{"formula": "tetragonal CNNbTi", "sg": "P4/mmm", "xc": "DFT (PBEsol)", "elastic constant C13 [GPa]": 136.9, "elastic constant C33 [GPa]": 668.4, "elastic constant C44 [GPa]": 167.2, "Poisson's ratio (Hill average)": 0.233, "longitudinal speed of sound in a polycrystal [km/s]": 9.212, "transverse speed of sound in a polycrystal [km/s]": 5.438, "lab value": "CNNbTi (alloy, Fm-3m): Poisson's ratio 0.22 (sound velocity)"}
{"formula": "tetragonal GeHf5N8", "sg": "I-4", "case": "biaxial ε∥ = -2.25%, (001) plane", "xc": "DFT (LDA)", "calculated band gap [eV]": 1.6}
{"formula": "PbGe3Si2N8", "sg": "Pm", "xc": "GLLB-SC", "mean electron effective mass [electron masses]": 0.35}
{"formula": "Se4SnTa", "case": "2D sheet", "xc": "DFT (PBEsol)", "formation energy [eV per atom]": -0.5}